Calculated properties

At the hybrid DFT (HSE06) level, monoclinic Ag15CuBe8Ge8O32 (No. 5) shows a computed band gap of 1.48 eV.

According to r2SCAN+rVV10, tetragonal NaRhSi (No. 129) has a total magnetic moment per atom of 0.00 Bohr magnetons per atom.

At the hybrid DFT (HSE06) level, orthorhombic K2MgTiO4 (No. 29) shows a computed lowest direct bandgap of 5.85 eV.

According to DFT (r2SCAN), monoclinic Cu2SiTe3 (No. 9) has a ρ of 5.73 g cm⁻³, a signed distance to the hull of all other phases (positive above) of 23 meV/atom and a cohesive energy of the solid of 3.32 eV/atom. When Cu2SiTe3 (cubic) is measured, the density is 5.47 g/cm³ (possibly tetragonal).

At the DFT (r2SCAN) level, tetragonal NiPd3Be4 (No. 123) shows a rigidity modulus of 83 GPa and an elastic modulus of 218 GPa.

At the DFT (r2SCAN) level, rhombohedral TaCo3 (No. 166) shows a maximum local moment m_max of 0.99 Bohr magnetons, a magnetic polarization J of 0.46 T, a Fermi-level spin polarization magnitude of 91 % and an energy gain of the FM state over the most stable alternative spin configuration of 14 meV per magnetic atom.

According to DFT (r2SCAN), the tetragonal ZnTaReON3 (101) surface (No. 115) (remark: may be polar) has an E_surf of 1.86 J m-2.

According to vdW-DF3-opt2, orthorhombic SnGeSe2 (No. 26) has a volume of 25.1 Å3/atom.

According to DFT (r2SCAN), Hg2Zn33IrTe36 (Pmm2) has a ρ of 5.88 g cm⁻³, a signed distance to the hull of all other phases (positive above) of 32 meV/atom and a cohesive energy of the solid of 2.43 eV/atom.

At the DFT (r2SCAN) level, IrP3O9 (Cc) shows a computed band gap of 2.79 eV.

According to DFT (r2SCAN), a neutral Zn vacancy in Zn4Be3Si3O12 (P-43n) has a change in total supercell magnetisation on introducing a vacancy of 0.00 Bohr magnetons.

At the DFT (r2SCAN) level, orthorhombic BaSrTh2Sc4Pt2Ge2N2 (No. 51) shows a rigidity modulus of 40 GPa and an elastic modulus of 102 GPa.

According to DFT (r2SCAN), MgZnVO4 (Imma) has a computed lowest direct bandgap of 0.86 eV.

According to r2SCAN+rVV10, rhombohedral AgCN (No. 160) has a volume of 16.7 Å3/atom.

According to DFT (r2SCAN), monoclinic KMo2O5 (No. 10) has an E_form of -2.14 eV/atom.

According to DFT (r2SCAN), tetragonal Cd2SnGeN4 (No. 82) has a ρ of 6.86 g cm⁻³, a signed distance to the hull of all other phases (positive above) of 75 meV/atom and a cohesive energy of the solid of 3.54 eV/atom.

According to DFT (r2SCAN), monoclinic CuMgBeAlS4 (No. 14) has an E_form of -1.13 eV/atom.

At the r2SCAN+rVV10 level, orthorhombic Cs8K4LiAg5BiTa5Te24 (No. 22) shows a volume of 38.9 Å3/atom.

At the DFT (r2SCAN) level, orthorhombic RaGe4O9 (No. 33) shows a total magnetic moment per atom of 0.00 Bohr magnetons per atom.

According to DFT (r2SCAN), the monoclinic Y2Be2O5 (11-1) surface (No. 15) has an E_surf of 1.40 J m-2.

At the hybrid DFT (HSE06) level, rhombohedral LaInO3 (No. 148) shows a computed lowest direct bandgap of 3.51 eV, a computed Eg (with SOC) of 3.50 eV, a ρ of 6.45 g cm⁻³ and a signed distance to the hull of all other phases (positive above) of 95 meV/atom.

According to r2SCAN+U, cubic Mg7Fe2O9 (No. 225) has an E_form of -2.68 eV/atom.

According to r2SCAN+rVV10, the monoclinic ScVO4 (110) surface (No. 12) has an ionization potential (semilocal DFT) of 7.07 eV and an electron affinity Eea calculated with a semilocal XC functional of 3.86 eV.

According to DFT (r2SCAN), the tetragonal CaFe2As2 (103) surface (No. 139) has a vacuum work function of 3.99 eV. In the lab, CaFe2As2 (122-type iron arsenide, I4/mmm) shows a work function of 2.7 eV ((001) face, photoemission spectroscopy).

According to PBEsol against the same mixture relaxed again, Ir10Au22Be15 (P2/m) (compare: mixture) has a PBEsol decomposition energy ΔE_decomp (compound minus competing-phase mixture) of 12 meV/atom.

According to DFT (r2SCAN), Tl3In3WO12 (R3) has a computed band gap of 1.45 eV.

According to r2SCAN+U, triclinic Rb6Fe6SnSi17O48 (No. 1) has a volume of 15.3 Å3/atom.

According to DFT (r2SCAN), hexagonal LiNiAl2 (No. 194) has a bulk modulus K of 95 GPa.

According to the study of a defect (r2SCAN, against HSE06's band edges), interstitial H in tetragonal Cu2MgSnTe4 (No. 82) has a formation energy of the defect with the Fermi level at mid-gap, under growth conditions that favour it of 1.60 eV.

At the r2SCAN+rVV10 level, Cs2PdAu2 (Immm) shows a bulk modulus K of 40 GPa.

At the DFT (PBEsol) level, tetragonal Pt4Pb (No. 83) shows a rigidity modulus of 43 GPa and an elastic modulus of 121 GPa.

According to rev-vdW-DF2, TiNb2MoO10 (P2/m) has a volume of 13.7 Å3/atom.